Task: estimate the DFT-PBEsol result for fluorite-type SrF2 (remark: without LO-TO splitting).
Answer: highest zone-center phonon 283 cm-1
When SrF2 (Fm-3m) is measured, the highest zone-centre phonon is 383 cm⁻¹ (fluorite, 300 K).

Task: estimate the DFT-PBE result for HfSiC2 [R3m, No. 160] (remark: without LO-TO splitting).
Answer: highest zone-center phonon 765 cm-1

Task: estimate the DFT-PBEsol result for Cs2PdI6 [I4/mmm, No. 139] (remark: without LO-TO splitting).
Answer: highest zone-center phonon 211 cm-1

Q: What does MACE-MPA-0 (machine-learned potential) give for Ru2PtCoSi4 [Pm, No. 6] (remark: without LO-TO splitting)?
A: The highest zone-center phonon is 411 cm-1.

Q: What does PET-OMAD-S (machine-learned potential) give for VMoN2 [R-3m, No. 166] (remark: without LO-TO splitting)?
A: The highest zone-center phonon is 608 cm-1.

Task: estimate the MACE-MPA-0+D3(BJ) (machine-learned potential) result for TiSnS4 [P-3m1, No. 164] (remark: without LO-TO splitting).
Answer: highest zone-center phonon 361 cm-1

Task: estimate the SevenNet-l3i5 (machine-learned potential) result for ScCuOTe [Pmm2, No. 25] (biaxial ε∥ = +1%, (001) plane) (remark: without LO-TO splitting).
Answer: highest zone-center phonon 328 cm-1

Q: What does optB88-vdW give for ordered Mg0.5Zn0.5O [P-4m2, No. 115] (remark: without LO-TO splitting)?
A: The highest zone-center phonon is 538 cm-1.

Q: What does DFT-PBE give for PtTe2 [P-3m1] (-0.5% biaxial strain in the (10-10) plane) (remark: without LO-TO splitting)?
A: The highest zone-center phonon is 163 cm-1.

Task: estimate the PET-OMAD-S (machine-learned potential) result for Cd4BeZnSe2Te4 [P3m1, No. 156] (remark: without LO-TO splitting).
Answer: highest zone-center phonon 529 cm-1

Q: What does DFT-PBEsol give for CsH2PO4 [P21, No. 4] (biaxial ε∥ = -1.6%, (001) plane) (remark: without LO-TO splitting)?
A: The highest zone-center phonon is 2239 cm-1.
Measurements on unstrained CsH2PO4 (P21) find a highest zone-centre phonon of 2680 cm⁻¹ (80 K, Raman).

Q: What does CHGNet 0.3.0+D3(BJ) (machine-learned potential) give for trigonal Te [P3121, No. 152] (remark: without LO-TO splitting)?
A: The highest zone-center phonon is 126 cm-1.
Measurements on Te (P3121) find a highest zone-centre phonon of 142 cm⁻¹ (Raman).

Task: estimate the PET-OMat-S (machine-learned potential) result for ordered Hf0.25Zr0.75N [P-6m2, No. 187] (remark: without LO-TO splitting).
Answer: highest zone-center phonon 623 cm-1

Task: estimate the MACE-MPA-0 (machine-learned potential) result for Na2BeSiO4 [Pc, No. 7] (remark: without LO-TO splitting).
Answer: highest zone-center phonon 976 cm-1

Q: What does non-SCC DFTB+LJ (tight binding) give for a two-dimensional structure of BN (remark: without LO-TO splitting)?
A: The highest zone-center phonon is 1431 cm-1.

Q: What does DFT-PBEsol give for HfZr2TiO8 [C222] (+1.6% uniaxial strain along [001]) (remark: without LO-TO splitting)?
A: The highest zone-center phonon is 803 cm-1.

Q: What does DFT-PBE give for hexagonal PtPb (remark: without LO-TO splitting)?
A: The highest zone-center phonon is 155 cm-1.

Task: estimate the MACE-MPA-0 (machine-learned potential) result for TiNbSi4 [Amm2, No. 38] (remark: without LO-TO splitting).
Answer: highest zone-center phonon 381 cm-1

Task: estimate the PET-MAD-S 1.6 (machine-learned potential) result for AgCuIn4 [I422, No. 97] (uniaxially strained by +3% along [001], zero transverse strain) (remark: without LO-TO splitting).
Answer: highest zone-center phonon 152 cm-1

Q: What does PET-OMAD-S (machine-learned potential) give for KMgAs [P4/nmm] (+1.5% biaxial strain in the (100) plane) (remark: without LO-TO splitting)?
A: The highest zone-center phonon is 288 cm-1.

Q: What does DFT-PBE give for fluorite-type Al2Cu (+3% biaxial (001) strain at constant perpendicular cell length) (remark: without LO-TO splitting)?
A: The highest zone-center phonon is 265 cm-1.

Task: estimate the PET-OMat-S (machine-learned potential) result for MnCoB2 [P21/m, No. 11] (remark: without LO-TO splitting).
Answer: highest zone-center phonon 724 cm-1

Q: What does PBE+D3(BJ) give for VS2 [P-3m1] (remark: without LO-TO splitting)?
A: The highest zone-center phonon is 447 cm-1.
Measurements on it find a highest zone-centre phonon of 390 cm⁻¹ (powder, 5 K, far-infrared absorption in a CsI pellet).

Q: What does DFT-PBEsol give for γ-TiAl (biaxial ε∥ = -2.4%, (100) plane) (remark: without LO-TO splitting)?
A: The highest zone-center phonon is 331 cm-1.

Q: What does SevenNet-0 (machine-learned potential) give for Al3PSb2 [I-4m2, No. 119] (remark: without LO-TO splitting)?
A: The highest zone-center phonon is 357 cm-1.

Task: estimate the DFT-PBEsol result for NiAs-type CuSn [P63/mmc, No. 194] (remark: without LO-TO splitting).
Answer: highest zone-center phonon 236 cm-1

Task: estimate the GFN1-xTB (tight binding) result for ordered In0.5Ga0.5N [P3m1, No. 156] (uniaxial strain ∥ [0001]: +2.4%) (remark: without LO-TO splitting).
Answer: highest zone-center phonon 449 cm-1

Q: What does WC give for GaN [Fm-3m, No. 225] (lattice fixed to that of AlN) (remark: without LO-TO splitting)?
A: The highest zone-center phonon is 402 cm-1.
Experiment gives unstrained GaN (F-43m) a highest zone-centre phonon of 552 cm⁻¹.

Q: What does MACE-MPA-0 (machine-learned potential) give for Pb2BiTaO6 [P4/mmm] (remark: without LO-TO splitting)?
A: The highest zone-center phonon is 759 cm-1.

Task: estimate the DFT-PBE result for Nb4CN3 [Pm-3m, No. 221] (remark: without LO-TO splitting).
Answer: highest zone-center phonon 552 cm-1

Q: What does DFT (LDA) give for CuGaBr4 [C2/m, No. 12] (remark: without LO-TO splitting)?
A: The highest zone-center phonon is 236 cm-1.

Q: What does MACE-MPA-0 (machine-learned potential) give for SrBi2O6 [P-31m, No. 162] (uniaxial strain ∥ [0001]: +3%) (remark: without LO-TO splitting)?
A: The highest zone-center phonon is 576 cm-1.